DFT results

Compound & Space group & System & Method & Remark & Result & experimental value \\
\hline
LiAg3Cl2Br2 & P4mm & +2% uniaxial strain along [100], other dimensions held & PBE & - & elastic strain energy 1.236 meV/atom; applied uniaxial stress (σ > 0 for tension) 0.950 GPa & - \\
ordered Zr$_{2}$Al$_{0.5}$In$_{0.5}$ & P$\bar{6}$m2 & - & PET-OMAD-S (machine-learned potential) & - & average volume per atom 20.8 Å3/atom & - \\
CrHfCN & P4/mmm & - & HSE06 & - & net spin moment 0.67 Bohr magnetons per atom & - \\
silver bismuth sulfide (AgBiS$_{2}$) & R$\bar{3}$m & initial space group P$\bar{3}$m1 & PBE & doubtful: it includes the strain energy of another functional's geometry & total energy with respect to the R$\bar{3}$m structure 0.21 meV/atom & - \\
Y$_{2}$PF$_{3}$ & Cmmm & at 2 GPa & PBEsol & - & average volume per atom 22.6 Å3/atom & - \\
B82 Ni$_{2}$In & - & at 4.5 GPa & r²SCAN & - & a 4.233 Å; c-axis length 5.137 Å; ρ 9.677 g/cc; average nearest-neighbor distance 2.485 Å; minimum distance from Ni to its nearest neighbors 2.444 Å; d$_{max}$ from Ni to its first coordination shell 2.761 Å & Ni2In (Ni2In type, P63/mmc) at ambient pressure: a = 4.179, c = 5.131 Å (β form) \\
CdSeO3 & Pnma & +0.8% biaxial strain in the (010) plane & PET-OMAD-S (machine-learned potential) & - & elastic strain energy 0.639 meV/atom; average in-plane stress (tensile positive) 0.931 GPa & - \\
sodium bismuth zirconium oxide (NaBiZr$_{2}$O$_{6}$) & R3 & - & PBEsol & - & direction-averaged hole mass m$_{h}$ (harmonic mean) 2.881 m0; G$_{H}$ 61.67 GPa; modulus of elasticity (Hill average) 156.9 GPa; elastic constant C$_{11}$ 218.8 GPa; elastic constant C$_{12}$ 93.11 GPa & - \\
Ni4AgCuSn2 & P4/mmm & - & PBEsol & - & density of electronic states g(E) within roughly 0.2 eV on either side of the Fermi level 0.565 states/eV per atom; G$_{H}$ 38.61 GPa; modulus of elasticity (Hill average) 107.4 GPa; elastic constant C$_{11}$ 253.5 GPa; elastic constant C$_{12}$ 80.63 GPa; elastic constant C$_{13}$ 159.9 GPa & - \\
intermetallic Fe$_{2}$CoNi & P4/mmm & (001) biaxial strain, ε = -0.75% & LDA & - & density of electronic states g(E) within roughly 0.2 eV on either side of the Fermi level 1.294 states/eV per atom; mean carrier speed at the Fermi energy 2.215 10⁵ m/s; degree of spin polarisation around E$_{F}$ -75.96 %; largest atomic spin magnetic moment 2.659 μB & - \\
thallium indium bismuth fluoride (Tl$_{2}$InBiF$_{6}$) & Fm$\bar{3}$m & - & PBE0@PBE & - & calculated lowest direct band-gap energy E$_{dir}$ 2.576 eV & - \\
Sn$_{2}$Si$_{4}$C$_{3}$Ge$_{3}$ & P3m1 & +3.6% equibiaxial strain in (0001), other strain components zero & LDA & - & density of electronic states g(E) within roughly 0.4 eV on either side of the Fermi level 0.172 states/eV per atom & - \\
Bi$_{2}$SbGaTe$_{6}$ & Cm & (100) biaxial strain, ε = +1.5% & rev-vdW-DF2 & - & a 20.13 Å; cell length b 4.351 Å; c-axis length 7.602 Å; ρ 6.936 g/cc; average nearest-neighbor distance 2.975 Å; minimum distance from Sb to its nearest neighbors 2.986 Å & - \\
PdNiGe2 & P21/m & - & PET-OMat-S (machine-learned potential) & - & G$_{H}$ 44.70 GPa; modulus of elasticity (Hill average) 119.7 GPa; Poisson's ratio (Voigt–Reuss–Hill average) 0.339; longitudinal sound velocity v$_{l}$ (polycrystalline) 4.653 km/s; transverse sound velocity v$_{t}$ of the polycrystalline aggregate 2.295 km/s; elastic Debye temperature θ$_{D}$ 309.8 K & - \\
HSnPSe$_{3}$ & - & two-dimensional crystal & PBEsol & - & electron affinity χ 3.90 eV & - \\
chromium gallium fluoride (CrGaF$_{5}$) & Immm & - & PBE & - & net spin moment 0.57 Bohr magnetons per atom & - \\
intermetallic LiZrTa & P6$_{3}$/mmc & - & r²SCAN & - & average volume per atom 18.1 Å3/atom & - \\
ordered Cd$_{0.5}$Zn$_{0.5}$O & P3m1 & +2% axial strain along [0001] at fixed cross-section & PBEsol & - & elastic strain energy 2.991 meV/atom; applied uniaxial stress (σ > 0 for tension) 4.008 GPa & - \\
Ti3HfCN3 & Amm2 & +0.75% biaxial strain in the (100) plane & GFN1-xTB (tight binding) & - & average volume per atom 9.8 Å3/atom & - \\
lithium copper zirconium sulfide (LiCuZrS$_{3}$) & Cmcm & (001) biaxial strain, ε = +1.5% & PBE & - & average volume per atom 18.9 Å3/atom & - \\
sodium lanthanum zirconium oxide (NaLaZr$_{2}$O$_{6}$) & Amm2 & - & SevenNet-0 (machine-learned potential) & - & average volume per atom 14.6 Å3/atom & - \\
CsI & Fm-3m & +1.5% biaxial strain in the (001) plane & PET-MAD-S 1.6 (machine-learned potential) & - & elastic strain energy 1.823 meV/atom; average in-plane stress (tensile positive) 0.316 GPa & - \\
chalcopyrite AgGaSe2 & I-42d & - & PET-OMAD-S (machine-learned potential) & - & average volume per atom 24.3 Å3/atom & volume 24.26 Å³/atom (diffraction) \\
Si5GeN8 & Pm & -1.5% biaxial strain in the (001) plane & HSE06@PBE & - & calculated bandgap energy 5.60 eV & - \\